According to PET-OMAD-S (machine-learned potential), HfO2 (P42/nmc) (+0.5% biaxial strain in the (001) plane) has a volume of 11.0 Å³ per atom. In experiments on unstrained HfO2 (P21/c), the volume is 11.53 Å³/atom (diffraction).

At the GFN1-xTB (tight binding) level, Ge5Si (P-3m1) (-2% biaxial strain in the (0001) plane) shows a volume of 23.3 Å³ per atom.

At the GFN1-xTB (tight binding) level, Ge4Sn (C2/m) shows a volume of 25.7 Å³ per atom.

According to PET-OMat-S (machine-learned potential), Mn₃ZnTe₄ (P4̄3m, no. 215) has a volume of 31.6 Å³ per atom.

At the LDA level, rutile SnO2 (P42/mnm) (+0.8% biaxial strain in the (001) plane) shows a volume of 11.9 Å³ per atom. Experimentally, unstrained SnO2 (P42/mnm) has a volume of 11.92 Å³/atom (diffraction).

According to PBEsol, L11 NiCu (R3̄m, no. 166) has a volume of 10.8 Å³ per atom.

At the BLYP level, Pb₃Ti₂SnO₉ (Cm, no. 8) ([001] axis strained uniaxially by -3%) shows a volume of 15.3 Å³ per atom.

At the MACE-MPA-0 (machine-learned potential) level, Pb₄SeSTe₂ (P2/m, no. 10) shows a volume of 32.0 Å³ per atom.

At the PBEsol level, Cs₄As₃Cl₃ (Cm, no. 8) (under biaxial strain of +1% in the (001) plane) shows a volume of 40.8 Å³ per atom.

At the PET-OMAD-S+D3(BJ) (machine-learned potential) level, HfMoO₅ (C2, no. 5) (at 8 gigapascals) shows a volume of 11.1 Å³ per atom.

At the PBE level, ordered ZnS₀.₆Se₀.₄ (Cm, no. 8) ([001] axis strained uniaxially by +3%) shows a volume of 21.9 Å³ per atom.

According to PBEsol, Ir2GaSb (P-6m2) has a volume of 17.7 Å³ per atom.